DFT results

TaSiC2 in #186 was studied in SCAN (remark: doubtful: it includes the strain energy of another functional's geometry), where its formation energy equals 0.0 eV/atom.
TiMoSi2 in P-6m2 was studied in WC, where its volume equals 15 Å³/atom.
tetragonal potassium niobate was studied in DFT-PBE, where its formation energy equals -2.5 eV/atom. Experimentally, KNbO3 (orthorhombic perovskite, Amm2) has a formation enthalpy of -1336 kJ/mol (powder, 298 K, oxide melt solution calorimetry with thermochemical cycle).
Ta2W2GeSi7 in Pm (2 + 2 superlattice) was studied in DFT-r2SCAN, where its density equals 9.762 g/cm³, its mean distance to the nearest neighbour equals 2.629 Å, its lattice constant a equals 8.001 Å, its lattice constant b equals 4.613 Å, its lattice constant c equals 9.206 Å and its β of the conventional cell equals 90.01 °.
Within DFT (LDA), a two-dimensional crystal of ScSbTe3 (two monolayers stacked with a 180° twist, tellurium above deeper-lying tellurium) (remark: doubtful) is found to have an ionization energy of 3.6 eV.
Within DFT (LDA), a sheet of SnSe2 (two layers, parallel, Se over Sn) is found to have a computed smallest direct gap of 0.635 eV.
A two-dimensional crystal of InS (indium monosulfide) was studied in PBEsol+D3(BJ), where its electron affinity equals 4.5 eV.
Within DFT-r2SCAN, Sn2GeSiO8 in #6 is found to have a hole mass (harmonic mean over directions) of 1.554 m_e.
Within CHGNet 0.3.0+D3(BJ) (machine-learned potential), a two-dimensional crystal of MoTe2 (molybdenum ditelluride) (bilayer, 180° twist, Te on top of Mo) is found to have a binding energy of the two layers of 0.609 J/m².
NaLiBi2Te4 in Pmma (2 + 2 superlattice) was studied in AM05 (remark: doubtful: differences from other cells or methods may come from unequal k-meshes, smearings or other settings), where its formation energy equals -0.5 eV/atom.
Within HSE03, Bi2ScAlO6 in R3 (1 + 1 superlattice) is found to have a computed band gap of 3.9 eV.
NiNbMo2 in Fm-3m was studied in DFT-r2SCAN (remark: doubtful: it includes the strain energy of another functional's geometry), where its formation energy equals 0.3 eV/atom.
Cd3ZnS2TeSe in #6 (2/2 superlattice) was studied in WC, where its volume equals 27 Å³/atom.
A sheet of Bi2Se2Te was studied in vdW-DF-cx, where its electron affinity equals 4.8 eV.
Within DFT-PBE, ZrSnSi4C2Ge4 in Pmm2 (2 + 2 superlattice) is found to have a volume of 20 Å³/atom.
Within PBE+D3(BJ), HfZrSSeTe2 in #156 (2/2 superlattice) is found to have a density of 6.791 g/cm³, a mean distance to the nearest neighbour of 2.698 Å, a lattice constant a of 3.778 Å, a lattice constant c of 25.16 Å, a mean distance from Hf to its 3 nearest neighbours of 2.595 Å and a mean distance from Zr to its 3 nearest neighbours of 2.606 Å.
Within DFT (LDA), a two-dimensional crystal of HgGeSe2 (bilayer, 180° twist, Se on top of Hg) is found to have a density of states within about 0.2 eV of the Fermi level of 0.160 states/eV per atom.
Within MACE-MPA-0+D3(BJ) (machine-learned potential), KLaHfSnO6 in #123 (2/2 superlattice) is found to have a bulk modulus of 165 GPa.
Within SevenNet-0+D3(BJ) (machine-learned potential), Sc2AlInN4 in #51 (2/2 superlattice) is found to have a formation energy of -1.3 eV/atom.
Within PBE0@PBE, ZrS2 (zirconium disulfide) in #164 (remark: doubtful: the step to a band edge, which was taken from another method's bands, may not hold here) is found to have a computed band gap of 2.2 eV. When ZrS2 (P-3m1) is measured, the band gap is 1.7 eV.
A two-dimensional crystal of Bi2S3 (bismuth sulfide) was studied in r2SCAN+D3(BJ), where its computed band gap equals 1.4 eV.
Within RPBE, Ti4AlGaC2 in P-6m2 (1 + 1 superlattice) (remark: doubtful: it includes the strain energy of another functional's geometry) is found to have a formation energy of -0.7 eV/atom.
CoPtNi in #156 was studied in DFT-r2SCAN (remark: doubtful: it includes the strain energy of another functional's geometry), where its formation energy equals 0.0 eV/atom.
Within DFT-PBE, HfTiO4 in I-4m2 (1 + 1 superlattice) is found to have a volume of 13 Å³/atom.
Within DFT-PBEsol, V2GaP in P63/mmc (remark: doubtful: it includes the strain energy of another functional's geometry) is found to have a formation energy of -0.4 eV/atom.
Pt2Pd3 in #71 was studied in DFT-PBE, where its volume equals 15 Å³/atom.
SrGaSi in #53 (2/2 superlattice) was studied in revPBE+D3(BJ), where its density of states within about 0.4 eV of the Fermi level equals 0.438 states/eV per atom.
Within DFT-r2SCAN, HgAs2 in #98 is found to have a density of 7.426 g/cm³, a mean distance to the nearest neighbour of 2.545 Å, a lattice constant a of 8.074 Å, a lattice constant c of 4.808 Å and a mean distance from Hg to its 4 nearest neighbours of 2.756 Å.
Within HSE06@PBE, a two-dimensional crystal of WSTe (bilayer, 180° twist, S above a hollow site) is found to have a computed smallest direct gap of 1.153 eV.
Hf3Zr3C2N2 in #155 (1/1 superlattice) was studied in MACE-MPA-0 (machine-learned potential), where its bulk modulus equals 210 GPa.
A two-dimensional crystal of C (carbon) (parallel-stacked bilayer with C in the hollow position) was studied in rev-vdW-DF2 (remark: doubtful), where its work function equals 4.4 eV.
cubic SrHfO3 in Pm-3m was studied in DFT-PBE (remark: doubtful: it includes the strain energy of another functional's geometry), where its formation energy equals -3.3 eV/atom. Experiment gives SrHfO3 (Pnma) a formation enthalpy of -1784 kJ/mol (298 K, Kubaschewski's thermochemical tables).